Calculated properties

In4PAs2Sb (P3m1, no. 156), Vac_In (q = 0) defect (next to 3 As and 1 Sb), 32-atom cell, from the pure elements; DFT (PBE) (remark: doubtful: it includes the strain energy of another functional's geometry); formation energy: 2.20 eV
GaAl5N6 (Cm, no. 8), Ga_Al (q = 0) defect (site 3 of 5), 36-atom cell, from the pure elements; DFT (r2SCAN); formation energy: 1.98 eV
Zr2CO (P4/mmm), (110) surface, 6.9 Å film; DFT (PBEsol); work function: 2.73 eV
TaMo2SnSe6S2 (P-6m2); PBE+D3(BJ); ΔEf: -0.57 eV atom⁻¹
phenacite-type trigermanium tetranitride, (0001) facet, 4.6 Å film; DFT (PBE); electron affinity: 5.50 eV
Hf2Mo2C3 (R3m, no. 160), B_i (q = 0) defect, 28-atom cell; DFT (PBE); electronic density of states near the Fermi level (within about 0.4 eV): 0.463 states/eV per atom
TaNb5N6 (P-6m2, no. 187), Ti_Nb defect (site 2 of 3), 20% Ti; DFT (r2SCAN); electronic density of states near the Fermi level (within about 0.4 eV): 0.289 states/eV per atom
WMoSeTe3 (C2/m, no. 12), 2D sheet, 1 layer; DFT (PBEsol) (remark: doubtful: it includes the strain energy of another functional's geometry); ΔEf: -0.28 eV atom⁻¹
orthorhombic molybdenum hemicarbide, (010) facet, 12.1 Å film; DFT (PBE); electronic density of states near the Fermi level (within about 0.2 eV): 0.660 states/eV per atom
AlIn3 (Pm-3m, no. 221); TPSS (remark: doubtful: the cell and its end members may not have kept one structure); alloy formation energy referenced to the Fm-3m phases of aluminum and indium: 126.9 meV per atom
PdSi (palladium monosilicide) (P213, no. 198), (001) facet, 4.8 Å film; DFT (PBEsol); electronic density of states near the Fermi level (within about 0.2 eV): 0.289 states/eV per atom
RuNiGeSi (P21); PET-OMat-S (machine-learned potential); bulk modulus K: 172 GPa
Al4HfZrC5 (Cm, no. 8); RPBE; electronic density of states near the Fermi level (within about 0.4 eV): 0.155 states/eV per atom
NbSi2 (niobium disilicide) (P3212, no. 153), Vac_Nb (q = 0) defect, 27-atom cell; DFT (PBE); electronic density of states near the Fermi level (within about 0.4 eV): 0.333 states/eV per atom
Na2SbNbO6 (Fm-3m); SevenNet-0 (machine-learned potential); atomic volume: 12.7 Å³ per atom
Al2NP (R3m), Se substituting for P, 1 in 7; DFT (PBE); computed energy gap between occupied and unoccupied states: 0.000 eV
B2 CoTi, (110) facet, 10.5 Å film; vdW-DF2; electronic density of states near the Fermi level (within about 0.2 eV): 0.880 states/eV per atom; spin polarisation in the vicinity of the Fermi level: 30.34 %; largest atomic spin magnetic moment: 0.746 μB
MoSSe (P-6m2), neutral S-on-Mo antisite (next to 6 Se), 24-atom cell; PBE0 (remark: doubtful: the step to a band edge, which was taken from another method's bands, may not hold here); computed energy gap between occupied and unoccupied states: 0.000 eV
Sn2S3Se (P3m1, no. 156), Vac_S (q = 0) defect (site 2 of 6), 36-atom cell; PBE+D3(BJ); mean outward NN displacement Δr around the defect: 0.052 Å; maximum atomic displacement in the host lattice: 0.672 Å
Hf2SSe2Te (Pm), sheet, 4 layers; r²SCAN+rVV10 (remark: doubtful); electron affinity: 5.02 eV
GeBi2Sb2Te7 (P3m1, no. 156), As_Te defect (site 2 of 7), 1 in 21; rev-vdW-DF2; cell length a: 4.317 Å; unit-cell parameter c: 23.65 Å; average nearest-neighbor distance at the 3-coordinate dopant site: 2.792 Å; relative change in mean atomic volume: -1.576 %
K4HgAsP (R3m, no. 160); DFT (r2SCAN); atomic volume: 36.9 Å³ per atom
GeAs (germanium monoarsenide) (I4mm, no. 107); AM05; computed band-gap energy: 0.00 eV; vs measured: GeAs (monoclinic layered, C2/m): band gap 0.8 eV (single crystal, 77 K, scanning tunnelling spectroscopy)
Pt2GeSi (Pmma, no. 51); DFT (PBE); atomic volume: 15.6 Å³ per atom
BiSbSeTe2 (Pm, no. 6), 2D sheet, 2 layers; r²SCAN+D3(BJ); computed band-gap energy: 0.61 eV
Ga2AlAsSb2 (P21, no. 4), In_Ga defect (next to 4 Sb), 1 in 8; PBEsol+D3(BJ); computed energy gap between occupied and unoccupied states: 0.000 eV
WSeTe (P-3m1, no. 164), 2D sheet, 2 layers; HSE06@PBE; computed band-gap energy: 1.32 eV
Mg3CdO4 (P-43m, no. 215); RPBE; GH: 33.26 GPa; polycrystalline Young's modulus (Hill): 89.54 GPa; max. Γ phonon freq. (computed cell): 498.9 cm⁻¹; excess enthalpy over a mechanical mixture of F-43m CdO and F-43m MgO: -6.535 meV per atom; νH: 0.346; polycrystalline longitudinal elastic wave velocity vl: 6.174 km s⁻¹
CoNiAl2 (P4/mmm), (110) surface, 8.0 Å film; CHGNet 0.3.0 (machine-learned potential); surface energy: 1.23 J/m2
CuPt-ordered Ga2PAs, Ge_Ga defect (next to 3 As and 1 P), 1 in 14; DFT (PBE); cell length a: 3.995 Å; unit-cell parameter c: 19.58 Å; average nearest-neighbor distance at the 4-coordinate dopant site: 2.478 Å; relative change in mean atomic volume: 1.298 %
Pt2STe (P21/m), (010) surface, 7.5 Å film; DFT (PBEsol); average nearest-neighbor distance: 2.367 Å; slab thickness between the outermost nuclei: 5.875 Å; shortest interatomic distance: 2.270 Å
wurtzite HgTe (P63mc), (10-10) surface, 12.0 Å film; PBEsol+D3; electron affinity: 4.06 eV; vs measured: HgTe (F-43m): electron affinity 5.5 eV